{"compound": "In3ScO6 (indium scandium oxide)", "space_group": "R-3, No. 148", "system": "ordering with R-3 symmetry, 50% of pairs unlike", "method": "LDA", "electron band mass [m_0]": 0.24}
{"compound": "2H-CuInO2", "space_group": "P63/mmc", "system": "-0.8% biaxial strain in the (11-20) plane", "method": "PET-MAD-S 1.6 (machine-learned potential)", "strain energy per atom [meV per atom]": 1.448, "half-trace of the in-plane stress tensor (compression negative) [GPa]": -2.144}
{"compound": "Fe3SnGe (iron tin germanide)", "space_group": "R3m, No. 160", "method": "optB86b-vdW", "calculated band gap [eV]": 0.00}
{"compound": "NbP", "space_group": "P63/mmc", "method": "r2SCAN", "remark": "doubtful", "Fermi velocity averaged over the Fermi surface [10⁵ m/s]": 3.126}
{"compound": "CuIn2SnO6 (copper indium tin oxide)", "space_group": "P-6m2, No. 187", "system": "+0.5% isotropic strain within the (0001) plane", "method": "PBEsol", "net magnetization [μ_B/atom]": 0.10}
{"compound": "La2O7Si2", "space_group": "P2_1/m, No. 11", "system": "+1% isotropic strain within the (001) plane", "method": "PBEsol", "remark": "without LO-TO splitting", "highest Γ-point phonon frequency [cm⁻¹]": 992}
{"compound": "WMoS4 (tungsten molybdenum sulfide)", "space_group": "P-6m2, No. 187", "system": "+3% uniaxial deformation along [11-20]", "method": "rev-vdW-DF2", "a-axis length [Å]": 3.176, "length of lattice vector c [Å]": 12.30, "mass density [g/cm³]": 6.194, "average nearest-neighbor distance [Å]": 2.404, "shortest bond length from S to its first coordination sphere [Å]": 2.401, "longest S–neighbour distance in the first coordination sphere [Å]": 2.432}
{"compound": "AlGa3O6 (aluminum gallium oxide)", "space_group": "R3, No. 146", "method": "PBE", "calculated band gap [eV]": 3.00, "experiment": "Al0.5Ga1.5O3 (alloy, monoclinic beta, C2/m): band gap = 5.15 eV (film, XPS energy loss onset)"}